Calculated properties

[HSE06] Cd2ZnTe3 [Imm2]: calculated E_g^dir = 1.73 eV
[HSE06] keatite (SiO2) [P43212]: calculated E_g^dir = 7.66 eV; vs lab value: SiO2 (P42/mnm): optical gap 8.75 eV (single crystal, 290 K, optical absorption threshold)
[HSE06] orthorhombic InAsO4 [Cmcm]: calculated E_g^dir = 3.72 eV, D_calc = 5.30 g/cm³, energy above the lowest-energy combination of other phases = -83 meV/atom
[HSE06] monoclinic InSi3C3N [Pm]: calculated E_g^dir = 3.57 eV, calculated band gap in the presence of spin-orbit coupling = 3.17 eV
[HSE06] CsSmSe4 [P4/nbm] (remark: 4f levels left out): calculated E_g^dir = 1.99 eV
[r²SCAN] trigonal Mg2ZnAs2 [P3m1]: calculated E_g^dir = 1.18 eV
[r2SCAN0] CaAl12O19 [P63/mmc]: calculated E_g^dir = 7.88 eV, D_calc = 3.87 g/cm³, energy above the lowest-energy combination of other phases = 5 meV/atom; vs lab value: density 3.69 g/cm³ (hibonite)
[HSE06] monoclinic CoP2O6 [C2/c]: calculated E_g^dir = 4.91 eV
[HSE06] K3AuSn4 [Pmmn]: calculated E_g^dir = 0.73 eV
[r2SCAN+U] monoclinic ZnFeGe2O6 [C2/c]: calculated E_g^dir = 0.91 eV, calculated band gap in the presence of spin-orbit coupling = 0.91 eV
[HSE06] monoclinic YVO2(SeO3)2 [P21/c]: calculated E_g^dir = 4.15 eV, D_calc = 3.55 g/cm³, energy above the lowest-energy combination of other phases = -2 meV/atom; vs lab value: YVO2(SeO3)2 (Aem2): band gap 2.7 eV (powder, UV-vis diffuse reflectance); YVO2(SeO3)2 (phase not stated): density 4.571 g/cm³ (orthorhombic, space group Amb2 setting, X-ray diffraction)
[HSE06] orthorhombic MgZn2S3 [Cmc21]: calculated E_g^dir = 3.83 eV
[HSE06+D3] orthorhombic InVO4 [Cmcm]: calculated E_g^dir = 4.85 eV, D_calc = 4.81 g/cm³, energy above the lowest-energy combination of other phases = -50 meV/atom; vs lab value: InVO4 (phase not stated): density 4.61 g/cm³ (crystalline phase)
[HSE06] Mg2TaN3 [Cmc21]: calculated E_g^dir = 4.32 eV
[HSE06] HgP [R-3m]: calculated E_g^dir = 0.87 eV
[HSE06] trigonal Mg2VO3 [P-3m1]: calculated E_g^dir = 3.52 eV
[HSE06] tetragonal LaAgOS [P4/nmm]: calculated E_g^dir = 2.36 eV, D_calc = 6.50 g/cm³, energy above the lowest-energy combination of other phases = -2 meV/atom; vs lab value: density 6.3 g/cm³ (directly measured, not from X-ray cell, measured density)
[r2SCANh] tetragonal Zn2GeSiP4 [I-4]: calculated E_g^dir = 2.11 eV, calculated band gap in the presence of spin-orbit coupling = 1.90 eV, D_calc = 3.81 g/cm³, energy above the lowest-energy combination of other phases = 0 meV/atom
[HSE06] orthorhombic GdAsTe [Pnma]: calculated E_g^dir = 0.54 eV, calculated band gap in the presence of spin-orbit coupling = 0.48 eV
[r2SCAN+rVV10] tetragonal MgGa2GeN4 [I-42m]: calculated E_g^dir = 2.62 eV
[HSE06] tetragonal LiCuIn2Te4 [I-4]: calculated E_g^dir = 1.58 eV
[HSE06] ferroelectric SrBi2Ta2O9: calculated E_g^dir = 3.79 eV; vs lab value: band gap 3.94 eV (photoconductivity)
[HSE06] HgVO3 [P-1]: calculated E_g^dir = 3.04 eV
[HSE06] rhombohedral Gd6WO12 [R-3]: calculated E_g^dir = 4.45 eV
[r²SCAN] orthorhombic AgMg2GaS4 [Pmn21]: calculated E_g^dir = 2.82 eV
[r²SCAN] βII-Li2FeSiO4: calculated E_g^dir = 1.21 eV
[HSE06] cubic K3VO4 [P213]: calculated E_g^dir = 5.74 eV
[HSE06] rhombohedral Na2Pt(OH)6 [R-3]: calculated E_g^dir = 4.42 eV, calculated band gap in the presence of spin-orbit coupling = 4.27 eV
[HSE06] monoclinic Ga3AlN4 [Pm]: calculated E_g^dir = 3.72 eV; vs lab value: Ga3AlN4 (alloy, P63mc): band gap 3.95 eV (film, 106 nm, 300 K, spectroscopic ellipsometry)
[HSE06] monoclinic NaMn3Cl8 [C2/m]: calculated E_g^dir = 2.10 eV
[HSE06] scheelite-type KReO4: calculated E_g^dir = 5.87 eV, D_calc = 4.50 g/cm³, energy above the lowest-energy combination of other phases = -207 meV/atom; vs lab value: density 4.68 g/cm³ (tetragonal)
[HSE06+D3] orthorhombic Rb2Na3InO4 [Pnnm]: calculated E_g^dir = 3.70 eV, D_calc = 4.19 g/cm³, energy above the lowest-energy combination of other phases = -23 meV/atom